First-principles data

[DD-RSH-CAM with spin-orbit coupling] ScSbSe3 in R3m: calculated electronic band gap = 1.04 eV
[r²SCAN] ThTaN3 in Pm-3m: calculated minimum direct energy gap = 0.40 eV
[r²SCAN] Al2Zn3Cd2Hg2Ni6 in I4/mmm: magnetic moment per atom = 0.00 μB/atom
[r²SCAN] Al5GaZn4Se12 in P1, (12-2) face (remark: perhaps lowered by a distortion): specific surface energy = 0.49 J/m²
[HSE] GaCuSr2O3S in P4/nmm: calculated electronic band gap = 2.06 eV; vs lab value: band gap 2.43 eV (powder, diffuse reflectance)
[r²SCAN] ZnBi2O6 in P4_2/mnm: magnetic moment per atom = 0.00 μB/atom
[r2SCAN+rVV10] ScBaSi in P4/nmm: average volume per atom = 28.9 Å³/atom
[r2SCAN+rVV10] GeS in Pnma: average surface energy of the equilibrium crystal shape = 0.33 J/m², percentage of total facet area from the dominant form in the equilibrium morphology = 32 %, ECS flatness = 1.08, elongation of the equilibrium morphology = 1.1, Wadell sphericity of the Wulff polyhedron = 0.90, energy of formation for a particle 5 nanometres in size = -0.212 eV/atom